Within DFT-r2SCAN, CuPt-type PtAg is found to have a volume of 16.0 Å³/atom.

Within DFT-PBEsol, ordered Sn0.25Si0.75O2 (Immm, No. 71) (remark: doubtful: the cell and its end members may not have kept one structure) is found to have an energy of mixing from SnO2 and SiO2 in the P42/mnm structure of 120 meV/atom.

antifluorite K2Te was studied in DFT-HSE06, where its theoretical smallest direct gap equals 2.976 eV.

Within MS2, antifluorite Li2S (Fm-3m) (at 6 GPa) is found to have a volume of 13.7 Å³/atom. When Li2S (Fm-3m) at ambient pressure is measured, the volume is 15.62 Å³/atom (diffraction).